DFT results

In2SbBi (P4mm), +1.2% biaxial strain in the (110) plane
functional: LDA
remark: doubtful
density of states within about 0.2 eV of the Fermi level: 0.274 states/eV per atom
energy relative to the unstrained cell: 1.651 meV/atom

CoPtSi$_{2}$ (P4mm)
functional: PBE
remark: doubtful
density of states within about 0.2 eV of the Fermi level: 0.499 states/eV per atom

HfTa$_{3}$C$_{4}$ (Pm$\bar{3}$m), at 7.5 gigapascals
functional: RPBE
density of states within about 0.2 eV of the Fermi level: 0.282 states/eV per atom

AuAg$_{3}$In$_{4}$ (P3m1)
functional: PBEsol
density of states within about 0.2 eV of the Fermi level: 0.317 states/eV per atom

Cu2CoSn (Fm-3m)
functional: PBEsol
density of states within about 0.2 eV of the Fermi level: 0.788 states/eV per atom
mean Fermi velocity: 3.858 10⁵ m/s
spin polarisation near the Fermi level: -41.73 %
largest spin moment on one atom: 0.785 μB

FeSi (Pm-3m)
functional: PBEsol
remark: doubtful
density of states within about 0.2 eV of the Fermi level: 0.213 states/eV per atom
mean Fermi velocity: 2.307 10⁵ m/s
energy relative to the P213 structure: 15.34 meV/atom

ZrMoN$_{2}$ (R$\bar{3}$m)
functional: WC
density of states within about 0.2 eV of the Fermi level: 0.533 states/eV per atom

TiNb (R$\bar{3}$m), at 2.5 gigapascals
functional: PBE
density of states within about 0.2 eV of the Fermi level: 1.606 states/eV per atom
mean Fermi velocity: 3.987 10⁵ m/s

rock-salt CrN
functional: PBE
remark: not the ground state
density of states within about 0.2 eV of the Fermi level: 0.821 states/eV per atom
mean Fermi velocity: 2.231 10⁵ m/s
spin polarisation near the Fermi level: 78.31 %
largest spin moment on one atom: 2.909 μB
experiment: ordered moment = 2.4 μB (for Cr, in the orthorhombic phase below the Néel point, by neutron diffraction)

ZrTiNi2Si4 (Pm), +4.5% biaxial strain in the (010) plane, other dimensions held
functional: WC
density of states within about 0.2 eV of the Fermi level: 0.357 states/eV per atom

Sn (R-3)
functional: PBE
density of states within about 0.2 eV of the Fermi level: 0.184 states/eV per atom

TaNb$_{2}$N$_{3}$ (P$\bar{6}$m2), +1.5% (0001) biaxial strain
functional: PBE
density of states within about 0.2 eV of the Fermi level: 0.098 states/eV per atom

WMo$_{3}$N$_{4}$ (P$\bar{3}$m1)
functional: LDA
density of states within about 0.2 eV of the Fermi level: 0.429 states/eV per atom

Ba$_{2}$Zr$_{2}$N$_{3}$F$_{3}$ (P4mm), -1.5% (001) biaxial strain
functional: PBEsol
remark: doubtful: the k-mesh, or the interpolation on it, may be too coarse
density of states within about 0.2 eV of the Fermi level: 0.138 states/eV per atom

Sn$_{3}$CGe$_{2}$ (I$\bar{4}$m2)
functional: optB88-vdW
density of states within about 0.2 eV of the Fermi level: 0.186 states/eV per atom

Pb$_{2}$BiNbO$_{6}$ (P4/mmm)
functional: PBE
density of states within about 0.2 eV of the Fermi level: 0.188 states/eV per atom

Ni$_{3}$Ir (Pmm2), same cell size and shape as Ru$_{3}$Ir
functional: r²SCAN
density of states within about 0.2 eV of the Fermi level: 1.262 states/eV per atom
mean Fermi velocity: 2.349 10⁵ m/s
spin polarisation near the Fermi level: -60.21 %
largest spin moment on one atom: 0.952 μB

Ag$_{2}$PdSn (Pm), +1% (001) biaxial strain
functional: PBE+SOC
density of states within about 0.2 eV of the Fermi level: 0.395 states/eV per atom

BeZrCTe (R3m)
functional: PBEsol
density of states within about 0.2 eV of the Fermi level: 0.697 states/eV per atom
mean Fermi velocity: 3.769 10⁵ m/s

HfZr2TiSi4 (Pm)
functional: revTPSS
density of states within about 0.2 eV of the Fermi level: 0.260 states/eV per atom

HfOsSi (P$\bar{6}$2m)
functional: r²SCAN
remark: doubtful: the average over energy may be far from the value at the Fermi level itself, and can even change the other way
density of states within about 0.2 eV of the Fermi level: 0.406 states/eV per atom

ThRu$_{2}$Ge$_{2}$ (I4/mmm), uniaxial strain ∥ [110]: +0.8%
functional: r²SCAN
density of states within about 0.2 eV of the Fermi level: 0.435 states/eV per atom
energy relative to the unstrained cell: 0.893 meV/atom
uniaxial stress, positive in tension: 2.009 GPa

VWSe$_{2}$Te$_{2}$ (P3m1)
functional: rev-vdW-DF2
density of states within about 0.2 eV of the Fermi level: 0.236 states/eV per atom
spin polarisation near the Fermi level: -39.98 %
largest spin moment on one atom: 0.796 μB

SrPtSb (P$\bar{6}$m2), +0.75% (0001) biaxial strain
functional: PBE
density of states within about 0.2 eV of the Fermi level: 0.502 states/eV per atom
mean Fermi velocity: 5.955 10⁵ m/s
energy relative to the unstrained cell: 1.376 meV/atom
mean in-plane stress, positive in tension: 1.198 GPa